First-principles data

SnZn2Rh4Hf [P4/mmm] by r²SCAN => states at the Fermi level 0.19 per eV per atom
CdK6Te4 [P6_3mc] by r2SCAN+rVV10 => calculated least direct gap with spin-orbit coupling 1.76 eV; vs lab value: band gap 2.51 eV (powder, optical)
Co3Hf2Y [P4/mmm] by r²SCAN => sizes of spin moments (with spin-orbit coupling, Y) 0.17 μB, sizes of spin moments (with spin-orbit coupling, Hf) 0.22 μB, sizes of spin moments (with spin-orbit coupling, Co) 1.33 μB, net spin moment (with spin-orbit coupling) 2.37 μB per formula unit
In4MgLaO8 [R3m] by r²SCAN => electrons per atom (filled shells, In 5p) 0.7, band centre from the Fermi level (filled shells, In 5p) -5.96 eV, electrons per atom (filled shells, O 2p) 4.9, band centre from the Fermi level (filled shells, O 2p) -5.21 eV
Sr3AtO6 [R-3] by r²SCAN => energy of formation -2.1 eV/atom
SrK2I2Br2 [C2/m] by HSE06 => calculated least direct gap 4.81 eV, calculated band gap with spin-orbit coupling 4.49 eV, calculated least direct gap with spin-orbit coupling 4.52 eV
PdCa4N [C2/c] by r²SCAN => bulk modulus 42 GPa
RuY3N [Cmcm] by r²SCAN => magnetisation 0.040 T, spin polarisation at Fermi level -37 %
RbAgS3 [C2/c] by r2SCAN+rVV10 => electrons per atom (filled shells, Rb 4p) 6.0, band centre from the valence band top (filled shells, Rb 4p) -11.10 eV, electrons per atom (filled shells, Ag 4d) 9.8, band centre from the valence band top (filled shells, Ag 4d) -3.94 eV, electrons per atom (filled shells, S 3p) 4.5, band centre from the valence band top (filled shells, S 3p) -3.42 eV
V2IrCsO8 [P-3] by r²SCAN => net moment 0.2 μB/atom
C12H10O2PbS2 [P2_1/c] by r2SCAN+rVV10 => mean electron mass 0.72 m_e
C12H16Cl2CuN4O2 [P-1] by r2SCAN+rVV10 => electron mass (along b) 21 m_e
Sr2Al [C2/m] by r²SCAN => elastic constant (C11) 33.5 GPa, elastic constant (C12) 7.5 GPa, elastic constant (C13) 12.1 GPa, elastic constant (C22) 48.7 GPa, elastic constant (C23) 10.5 GPa, elastic constant (C33) 31.0 GPa
Bi3AsTe2 [C2/c] by r2SCAN+rVV10 => mean Bader basin volume (Bi) 29.0 Å³, mean Bader basin volume (As) 27.1 Å³, mean Bader basin volume (Te) 35.5 Å³
AgICl2 [C2/m] by r2SCAN+rVV10 => energy of formation -0.4 eV/atom
Pt2LuSi2 [P4/nmm] by r²SCAN => width of hyperbolic range 0.00 eV, mean interband ε2 from 800 to 2500 nm 19